Formula; Symmetry; System; Method; Remark; Result; measured
tetragonal C2VW; P-4m2, #115; -; DFT-PBEsol; -; calculated bandgap 0.00 eV; -
dolomite (C2CaMgO6); -; external pressure of 6 GPa; SCAN; -; calculated bandgap 5.88 eV; -
fcc copper; -; -; DFT-r2SCAN; -; cell volume per atom 11.5 A^3/atom; volume = 11.81 Å³/atom (diffraction)
tetragonal NbPtRuTi; P4mm, #99; -; DFT-PBEsol; -; "ρλ figure of merit for basal-plane transport 13.98 10⁻¹⁶ Ω m²; c-axis resistivity–mean free path product 48.90 10⁻¹⁶ Ω m²; VRH Poisson's ratio 0.346; polycrystalline longitudinal sound velocity 5.349 km s⁻¹; S-wave velocity of the polycrystalline material 2.595 km s⁻¹; θ_D from the mean sound velocity 350.2 K"; -
CaF2-type platinum dialuminide; -; external pressure of 3 GPa; DFT-r2SCAN; without LO-TO splitting; top zone-centre optical mode 309 cm^-1; -
cubic Mo2NbZr; Fm-3m, #225; -; DFT-PBEsol; -; "unscreened plasma energy averaged over polarisation directions 8.216 eV; orientation-averaged ρλ product 5.240 10⁻¹⁶ Ω m²; VRH Poisson's ratio 0.391; polycrystalline longitudinal sound velocity 5.291 km s⁻¹; S-wave velocity of the polycrystalline material 2.235 km s⁻¹; θ_D from the mean sound velocity 292.3 K"; -
tetragonal MgS3Zn2; I-4m2, #119; -; WC; -; cell volume per atom 20.7 A^3/atom; -
monoclinic AsBi3Mg6; Cm, #8; -; DFT-PBEsol; -; calculated bandgap 0.00 eV; -